Experimentally, GaAs (F-43m) at ambient pressure has a volume of 22.59 Å³/atom (diffraction).
Q: What does SevenNet-l3i5 (machine-learned potential) give for wurtzite GaAs (at 1 GPa)?
A: The volume is 23.4 Å³ per atom.

Task: estimate the DFT-HSE06 result for a 2D slab of ordered Hf0.5Zr0.5SnSe4 (-2.4% uniaxial strain along the shortest lattice vector) (remark: doubtful: the step to a band edge, which was taken from another method's bands, may not hold here).
Answer: computed bandgap energy 0.00 eV

Q: What does DFT-PBE give for Hg2SeTe [P3m1] (on the lattice of Cd2SeTe)?
A: The average nearest-neighbor distance is 2.729 Å and the average Hg-site bond length (4 nearest neighbors) is 2.770 Å.

Task: estimate the DFT-r2SCAN result for NbCoAl2 [I-4m2, No. 119].
Answer: volume 14.3 Å³ per atom

Q: What does PET-OMat-S (machine-learned potential) give for Ce2BiO2 [I4/mmm, No. 139] (-1.5% (100) biaxial strain)?
A: The E_strain is 3.410 meV/atom and the mean biaxial stress (tension positive) is -1.772 GPa.

Experimentally, ZnS (F-43m) has a density of 4.09 g/cm³ (α, cubic, 293 K) and a = 5.41 Å (cubic, 300 K).
Task: estimate the DFT-PBEsol result for zinc-blende ZnS [F-43m, No. 216].
Answer: density 4.224 g/cm^3, average nearest-neighbor distance 2.317 Å, lattice constant a 5.351 Å and shortest Zn–X distance (X any atom) 2.317 Å

Q: What does DFT-PBE give for PtPdSn8 [C222, No. 21] (+1% axial strain in the [100] direction)?
A: The volume is 24.8 Å³ per atom.

Task: estimate the DFT-r2SCAN result for ordered ZnS0.8Se0.2 [Imm2, No. 44].
Answer: reciprocal of the direction-averaged inverse hole effective mass 0.424 m₀

Experimentally, Ba2CoWO6 (Fm-3m) has a volume of 13.33 Å³/atom (diffraction).
Q: What does PBE+U give for Ba2CoWO6 [Fm-3m]?
A: The volume is 13.8 Å³ per atom.

Q: What does PBE+D3(BJ) give for YTaBr7Cl [P1, No. 1] (-2.4% (100) biaxial strain)?
A: The lattice constant a is 6.550 Å, the unit-cell parameter c is 7.593 Å, the density is 4.533 g/cm^3, the average nearest-neighbor distance is 2.535 Å, the smallest first-neighbour distance of chlorine is 2.409 Å and the longest Cl bond length in the first coordination shell is 2.409 Å.

Experiment gives CoSi2 (Fm-3m) a = 5.376 Å (fluorite type) and a density of 4.9 g/cm³ (cubic, 298 K).
Task: estimate the DFT-PBEsol result for fluorite-type CoSi2 [Fm-3m].
Answer: lattice constant a 5.313 Å, density 5.097 g/cm^3 and average nearest-neighbor distance 2.301 Å

Task: estimate the DFT-PBE result for WReS4 [P-6m2, No. 187].
Answer: DOS near E_F (about ±0.2 eV) 0.505 states/eV per atom, spin polarization ratio near the Fermi energy 24.56 % and maximum local spin moment 0.476 μB